Computed values

crystal	space group	method	result	lab value
ordered Al₀.₅Sc₀.₂₅In₀.₂₅N	P2/m	MACE-MPA-0 (machine-learned potential)	isotropic shear modulus μ (Hill approximation) 127.5 GPa; Hill Young's modulus EH 318.7 GPa; Poisson's ratio (Voigt–Reuss–Hill average) 0.249; polycrystalline longitudinal sound velocity 8.405 km s⁻¹; shear sound speed (polycrystalline) 4.858 km s⁻¹; θD from elastic constants 736.5 K	-
TiMo	Cmmm	SevenNet-l3i5 (machine-learned potential)	isotropic shear modulus μ (Hill approximation) 29.12 GPa; Hill Young's modulus EH 82.70 GPa; Poisson's ratio (Voigt–Reuss–Hill average) 0.420; polycrystalline longitudinal sound velocity 5.341 km s⁻¹; shear sound speed (polycrystalline) 1.981 km s⁻¹; θD from elastic constants 265.2 K	-
t-HfO₂	-	PET-OMat-S (machine-learned potential)	isotropic shear modulus μ (Hill approximation) 55.23 GPa; Hill Young's modulus EH 150.1 GPa; elastic stiffness constant C11 366.8 GPa; elastic stiffness constant C12 224.5 GPa; elastic stiffness constant C13 54.81 GPa; elastic stiffness constant C33 270.0 GPa	HfO2 (P21/c): shear modulus = 109.2 GPa (powder, sonic resonance at room temperature); HfO2 (phase not stated): Young's modulus = 220 GPa
zinc-blende AlP	F-43m	DFT-PBE	isotropic shear modulus μ (Hill approximation) 47.38 GPa; Hill Young's modulus EH 119.1 GPa; elastic stiffness constant C11 124.9 GPa; elastic stiffness constant C12 60.26 GPa; elastic stiffness constant C44 61.25 GPa	-